crystal, symmetry, case, functional, result, experiment
Ga₂InTi₃, P4/mmm, -, HSE06 hybrid DFT, calculated bandgap 0.0 eV, -
SnSi₄O₉, C2, -, DFT (PBEsol), cell volume per atom 11 Å^3/atom, -
CuZr₂Hf, P4/mmm, (001)-plane biaxial strain: +0.8%, rMS-RPBEl, cell volume per atom 20 Å^3/atom, -
ZrSr₄Ba₂O₈, I4/mmm, -, DFT (PBEsol), average electronic part of the relative permittivity 3.806; direction-averaged n(0) 1.951; refractive index difference ne − no -0.002, -
CrB-type VB, Cmcm, +2.4% biaxial strain in the (100) plane, PET-OMAD-S (machine-learned potential), lowest q = 0 optical phonon frequency ν_opt (minus sign if imaginary) 267.3 cm⁻¹, -
Cu₂EuSrAs₂, P3̄m1, -, HSE06 hybrid DFT, heat of formation -1.0 eV per atom, -
ZnCd₃S₃Te, P3m1, -, BEEF-vdW, cell volume per atom 27 Å^3/atom, -
InCuSe₂, P3m1, -, PET-OMat-S (machine-learned potential), cell volume per atom 25 Å^3/atom, "InCuSe2 (I-42d): volume 24.30 Å³/atom (293 K, diffraction)"